r2SCAN predicts that Na4Cu2Hg5S8 (C2/m) has an atomic volume of 23.2 Å^3/atom. r²SCAN+rVV10 predicts that Ac4Te5S (P21/m) has an atomic volume of 35.7 Å^3/atom. r2SCAN gives KTaI6 (F-43m) an atomic volume of 47.3 Å^3/atom. PBE predicts that AuVS2 (P63/mmc) has an atomic volume of 17.0 Å^3/atom. As measured, it has a volume of 16.49 Å³/atom (diffraction). r²SCAN+U+rVV10 predicts that TlMnZrF7 (Cmcm) has an atomic volume of 14.9 Å^3/atom. Experiment gives TlMnZrF7 (P21/m) a volume of 15.17 Å³/atom (293 K, diffraction). HSE06 gives NaScSe2 (R-3m) an atomic volume of 23.0 Å^3/atom. HSE06 gives Ag2PdO2 (Cmmm) an atomic volume of 20.8 Å^3/atom. In the lab, Ag2PdO2 (Immm) shows a volume of 13.56 Å³/atom (diffraction). r²SCAN+U+rVV10 gives CoWI5 (Ama2) an atomic volume of 39.2 Å^3/atom. r2SCAN gives TiCo3B2 (P6/mmm) (spin-restricted) an atomic volume of 9.6 Å^3/atom. vdW-DF3-opt2 predicts that La3Th2Te4I2 (R-3m) has an atomic volume of 34.4 Å^3/atom. r²SCAN+rVV10 gives K2SnBr6 (Pnnm) an atomic volume of 36.3 Å^3/atom. r²SCAN+rVV10 gives Li6PN (R-3m) an atomic volume of 11.7 Å^3/atom. r²SCAN+U gives MnRuO4 (P2/c) an atomic volume of 9.9 Å^3/atom. r2SCAN predicts that MgZnO2 (P4/mmm) has an atomic volume of 9.5 Å^3/atom. r2SCAN predicts that C14 LuMg2 has an atomic volume of 24.7 Å^3/atom. r2SCAN gives KAu2H7 (C2) an atomic volume of 16.2 Å^3/atom.